First-principles data

crystal & space group & system & theory & result & experimental value \\
\hline
SnGe₂Se₃ & C2/m, monoclinic & +2.25% biaxial (010) strain at constant perpendicular cell length & DFT (LDA) & energy relative to the unstrained structure 10.48 meV per atom; average in-plane stress (σ_xx + σ_yy)/2 (tensile > 0) 3.095 GPa & - \\
zincblende BiIn & - & -2.4% (110) biaxial strain & AM05 & volume per atom 37.4 Å³ per atom & unstrained BiIn (P4/nmm): volume = 29.88 Å³/atom (diffraction) \\